Computed values

Al5O6(BO3) (Cmc21) was studied in r²SCAN, where its modulus of rigidity equals 84 GPa and its Young's modulus of elasticity equals 218 GPa. In the lab, it shows a shear modulus of 85 GPa (ceramic, 99% dense) and a Young's modulus of 214 GPa (ceramic, 99% dense).

BaCa2O3 (P-3m1) was studied in diffusion Monte Carlo on cohesion (with LDA's fixed nodes), where its cohesive energy E_coh from diffusion quantum Monte Carlo equals 5.33 eV per atom.

Fe3NiSi (R-3m) was studied in r²SCAN, where its net magnetization equals 1.6 μB/atom.

Li₄Ca₂MgSi₂N₆ (C2/m, No. 12) was studied in diffusion Monte Carlo on cohesion (with LDA's fixed nodes), where its cohesive energy E_coh from diffusion quantum Monte Carlo equals 4.45 eV per atom.

Within spin-polarised G0W0@HSE06 (with r²SCAN+U's spin-orbit coupling added), CuSiO₃ (copper metasilicate) (Pmma, No. 51) is found to have a CBM spin splitting (G0W0+SOC, HSE06 starting point) of 0.00 eV, a HSE06+G0W0 band gap with spin-orbit coupling of 6.28 eV and an energy of the lowest unoccupied d state above the CBM (G0W0 on HSE06, with SOC) of 0.00 eV.

Within r²SCAN+U, CrVO₄ (chromium vanadate) (Cmmm, No. 65) is found to have a cell volume per atom of 10 Å3/atom. In experiments on CrVO4 (Cmcm), the volume is 11.38 Å³/atom (diffraction).

Within r²SCAN, CaZrMn4Si4 (P4/mmm) is found to have a cell volume per atom of 15 Å3/atom.

Within r²SCAN, TiCoPt (Pmmn, No. 59) is found to have a bulk modulus B_0 of 187 GPa.

Within r²SCAN, RbGd₂CuTe₄ (Cmcm, No. 63) is found to have a modulus of rigidity of 19 GPa and a Young's modulus of elasticity of 49 GPa.

Within r²SCAN, SrAuIn₃ (I4mm, No. 107) is found to have a theoretical energy gap of 0.0 eV.

Within r²SCAN, MoNi4As2 (P42/mnm) is found to have a cell volume per atom of 12 Å3/atom.

Within r²SCAN, tetragonal germanium dioxide is found to have an E_form of -1.8 eV per atom. In the lab, it shows a formation enthalpy of -138.6 kcal/mol, or -2.003 eV/atom (tetragonal, 298 K).